MgZn2S3 (space group Imm2); SevenNet-l3i5 (machine-learned potential); mean atomic volume 21.2 Å^3/atom
In2PO5 (space group P-1), -0.5% biaxial strain in the (001) plane; PBEsol; mean atomic volume 12.5 Å^3/atom; vs measured: unstrained In2PO5 (P-1): volume = 12.28 Å³/atom (diffraction)